First-principles data

Calculations on BaHfAg$_{4}$ (#51) with DFT (r2SCAN) yield a volume per atom of 24.7 Å³/atom.

Calculations on Zr5Bi2As (I4/mcm) (no spin) with r²SCAN+rVV10 yield an E$_{form}$ of -0.66 eV atom⁻¹.

With DFT (r2SCAN), we obtain for La$_{6}$Gd$_{2}$O$_{11}$ (#6) a theoretical density of 6.77 g cm⁻³, a decomposition energy (negative if stable) of 39 meV atom⁻¹ and a cohesive energy of 6.83 eV atom⁻¹.

Calculations on LuGa$_{3}$O$_{6}$ (#15) with DFT (r2SCAN) yield a theoretical density of 7.15 g cm⁻³, a decomposition energy (negative if stable) of 70 meV atom⁻¹ and a cohesive energy of 5.47 eV atom⁻¹.

Calculations on Mg$_{5}$In$_{3}$N$_{4}$ (#164) (without spin polarization) with DFT (r2SCAN) yield a volume per atom of 15.5 Å³/atom.

With r²SCAN+rVV10, we obtain for In$_{2}$CrTe$_{6}$ (#164) a largest atomic magnetic moment of 3.56 Bohr magnetons, a J$_{s}$ of 0.16 T, a magnitude of the spin polarization at the Fermi level of 9 % and an E(lowest non-FM order) − E(FM) of 16 meV per magnetic atom.

With hybrid DFT (HSE06), we obtain for delafossite copper gallium oxide (#166) a calculated minimum vertical gap between the valence and conduction bands of 3.88 eV. In the lab, CuGaO2 (Pna21) shows a band gap of 1.47 eV (powder, diffuse reflectance absorption edge).

Calculations on GaTiAsO6 (P321) with r²SCAN+rVV10 yield a magnetic moment of 0.00 μ_B/atom.

With DFT (r2SCAN), we obtain for Zr6Mn7 (C2/m) a volume per atom of 18.0 Å³/atom.

With r²SCAN+rVV10, we obtain for Sb$_{2}$O$_{2}$(C$_{2}$O$_{4}$) (#2) (without spin polarization) an E$_{form}$ of -1.26 eV atom⁻¹.

Calculations on the (010) surface plane of BaB$_{3}$C$_{2}$N (#51) with DFT (r2SCAN) yield a surface formation energy of 0.70 J m-2.

Calculations on LiAl$_{2}$SiB$_{6}$O$_{13}$(OH)$_{3}$ (#8) with DFT (r2SCAN) yield a volume per atom of 6.8 Å³/atom.

With r²SCAN+rVV10, we obtain for Al$_{2}$SbAs (#115) a modulus of rigidity of 38 GPa and a Young modulus of 95 GPa.

Calculations on the (011) surface of MoMn4C2 (Cmcm) with DFT (r2SCAN) yield a surface formation energy of 1.80 J m-2.

Calculations on Na$_{3}$Mg$_{3}$Hf$_{7}$TaN$_{14}$ (#146) with DFT (r2SCAN) yield a volume per atom of 11.5 Å³/atom.

Calculations on V$_{2}$P$_{3}$ (#63) with the learned potential PET-OMATPES, at its own relaxed structure and not DFT's yield an equilibrium volume predicted by a machine-learned interatomic potential of 13.89 Å³/atom, a MLFF-predicted E$_{form}$ after MLFF relaxation of -0.655 eV atom⁻¹ and a MLIP energy above competing phases (MLIP-relaxed structures) of 76 meV atom⁻¹.